monoclinic MgO2Zn [Cm, No. 8], (001) plane strained biaxially by +0.75% by LDA -> calculated band gap 2.04 eV [measured: Mg0.5Zn0.5O (alloy): band gap 4.5 eV (film)]
hexagonal GeSn [P63mc, No. 186] by PBE+SOC -> calculated band gap 0.00 eV
trigonal MgO3Zn2 [P3m1, No. 156], (0001) plane strained biaxially by -2% by PBE+D3 -> calculated band gap 1.23 eV [measured: MgO3Zn2 (alloy, P63mc): band gap 3.99 eV (film, optical transmission)]
rhombohedral Cl4Cs6O [R-3c, No. 167], +1% uniaxial strain parallel to [0001] by PBEsol -> calculated band gap 2.27 eV
cubic Ba2O6TiZr [Fm-3m, No. 225], external pressure of 5 GPa by HSE06 -> calculated band gap 3.90 eV [measured: Ba2O6TiZr (alloy, Pm-3m) at ambient pressure: band gap 3.3 eV (diffuse reflectance)]
MoTe4W, 2D slab by HSEsol -> calculated band gap 0.00 eV
trigonal sulfur [P3121, No. 152] by PBE -> calculated band gap 1.92 eV [measured: S (orthorhombic, Fddd): band gap 2.6 eV]
alpha-NaOH [Cmcm], +5.4% shear strain between [100] and [010] by PBE -> calculated band gap 2.86 eV